tetragonal LaScCu2O2Te2 (space group P4mm, no. 99) (with the lattice vectors of YScCu2O2Te2) was studied in r2SCAN, where its calculated minimum direct band gap equals 1.308 eV. AlB2P2As (space group I-4m2) was studied in PBEsol+D3(BJ)+SOC, where its hole effective mass (harmonic mean over directions) equals 0.282 mₑ. CaRhAlSi2 (space group I-4m2) was studied in MACE-MPA-0 (machine-learned potential), where its bulk modulus equals 114 GPa. tetragonal HfTiZnCu (space group P4mm, no. 99) was studied in PBEsol, where its lowest zone-centre optic mode frequency (negative when imaginary) equals 132.2 cm⁻¹, its basal-plane resistivity due to electron-phonon scattering at room temperature equals 19.91 μΩ·cm, its c-axis resistivity due to electron-phonon scattering at room temperature equals 43.55 μΩ·cm, its e-ph coupling constant equals 0.279 and its electron mean free path at room temperature equals 6.901 nm. Within r2SCAN, MgMoN2 (space group P63/mmc) (+2.4% biaxial strain in the (11-20) plane) is found to have a V/N of 10.0 Å³/atom. Measurements on unstrained MgMoN2 (P63/mmc) find a volume of 9.68 Å³/atom (298 K, diffraction). orthorhombic BaAu2P4 (space group Fddd, no. 70) (biaxial ε∥ = +2%, (010) plane) was studied in HISS, where its V/N equals 23.7 Å³/atom. Experiment gives unstrained BaAu2P4 (Fddd) a volume of 22.54 Å³/atom (293 K, diffraction). Within r2SCAN, orthorhombic Rh4AgLi (space group Pmmm, no. 47) (+3.6% shear, axes [010] and [001]) is found to have an average distance from each atom to its closest neighbor of 2.527 Å, a smallest first-neighbour distance of lithium of 2.451 Å and a distance from lithium to the furthest atom in its first coordination sphere of 2.722 Å. Within LDA, MgS (space group R3m) is found to have a V/N of 21.9 Å³/atom. As measured, MgS (Fm-3m) has a volume of 17.61 Å³/atom (diffraction). monoclinic Cu2Ga4As2Se3S (space group C2, no. 5) was studied in r2SCAN, where its ΔEf equals -0.54 eV per atom. cubic NbOsAs (space group F-43m, no. 216) was studied in r2SCAN, where its ΔEf equals -0.44 eV per atom. Within HSE06, orthorhombic GaAlB2P4 (space group Amm2, no. 38) is found to have a crystal density of 3.201 g/cm3, an average distance from each atom to its closest neighbor of 2.112 Å, an a-axis length of 3.483 Å, a b of 6.960 Å, a c lattice constant of 10.37 Å and a ⟨dNN⟩ (P site, 4-fold coordination) of 2.177 Å. trigonal MgLaCuP2 (space group P3m1, no. 156) was studied in r2SCAN, where its static dielectric constant equals 20.1. hexagonal Zr3N (space group P6322, no. 182) was studied in LDA (remark: doubtful: the average over energy may be far from the value at the Fermi level itself, and can even change the other way), where its density of states within about 0.2 eV of the Fermi energy equals 0.741 states/eV per atom. Within PBEsol+DMFT, Fe3Mo3Ge2 (space group R32) is found to have a maximum long-time d-shell magnetic moment in the paramagnetic phase of 0.871 μB, a maximum instantaneous local moment of a d shell of 2.003 μB and a quasiparticle mass renormalization of 1.868. monoclinic LuAs2P (space group Pm, no. 6) was studied in MS2 (remark: doubtful: it includes the strain energy of another functional's geometry), where its ΔEf equals -0.73 eV per atom. Within r2SCAN, trigonal BaCaAg2P2 (space group P-3m1, no. 164) is found to have a V/N of 23.3 Å³/atom. MgZnO2 (space group Cm) was studied in PBEsol, where its maximum zone-centre vibrational frequency of the computational cell equals 546.2 cm⁻¹. rhombohedral GaAlO3 (space group R-3, no. 148) was studied in PET-OMAD-S (machine-learned potential) (remark: without LO-TO splitting), where its top zone-centre optical mode equals 697 cm⁻¹. Within PET-OMat-S (machine-learned potential), orthorhombic Zr2TiPt3GeSi2 (space group Imm2, no. 44) is found to have a ΔEf of -0.99 eV per atom. Within HSE06, tetragonal CsLiCdSe2 (space group I-4m2, no. 119) is found to have an a-axis length of 4.409 Å, a c lattice constant of 14.92 Å, a crystal density of 4.697 g/cm3, an average distance from each atom to its closest neighbor of 2.901 Å and an average bond length from Se to its 4 closest atoms of 2.669 Å. tetragonal KBa2PO (space group P4/mmm, no. 123) was studied in r2SCAN, where its ΔEf equals -1.59 eV per atom. Within HSE12s+SOC, cubic Cs2RbAsF6 (space group Fm-3m, no. 225) is found to have a lowest zone-centre optic mode frequency (negative when imaginary) of -115.1 cm⁻¹. Within PBEsol, orthorhombic YCo4Sn (space group Cmmm, no. 65) is found to have a bulk modulus of 131 GPa. Within rVV10, ScGaN2 (space group Cm) (-2% uniaxial strain along [010]) is found to have a calculated electronic band gap of 2.00 eV. Within SCAN+rVV10, tetragonal CaMg6Y (space group P4/mmm, no. 123) is found to have a V/N of 25.8 Å³/atom. cubic Na8Se3S (space group Pm-3m, no. 221) was studied in HSE06 (remark: doubtful: it includes the strain energy of another functional's geometry), where its energy relative to the composition-weighted average of Na2S and Na2Se in their Fm-3m forms equals 3.311 meV/atom. Within r2SCAN, tetragonal W2MoB2 (space group P4/mbm, no. 127) is found to have a ΔEf of -0.32 eV per atom. SrAgZn2In (space group Imm2) was studied in r2SCAN+SOC, where its calculated electronic band gap equals 0.00 eV. Within evGW0@r2SCAN, GaVO4 (space group C2/m) (on the lattice of AlVO4) is found to have a calculated electronic band gap of 4.47 eV. tetragonal Zr4PdAu (space group P4/mmm, no. 123) was studied in HSE06, where its density of states within about 0.2 eV of the Fermi energy equals 0.457 states/eV per atom. Within MACE-MPA-0 (machine-learned potential), rhombohedral Cd2HgCu2S5 (space group R3m, no. 160) is found to have an elastic modulus C44 of 12.70 GPa, a VRH Poisson's ratio of 0.360, a longitudinal wave velocity of the polycrystalline aggregate of 3.873 km s⁻¹, a speed of sound (shear waves, polycrystal) of 1.814 km s⁻¹ and a Debye temperature derived from elastic moduli of 214.7 K. Within r2SCAN+D3(BJ), tetragonal MgZnY4Sc2N2 (space group I4/mmm, no. 139) (remark: doubtful: the cell and its end members may not have kept one structure) is found to have an energy relative to the composition-weighted average of MgY2ScN and ZnY2ScN in their P4/mmm forms of 9.619 meV/atom.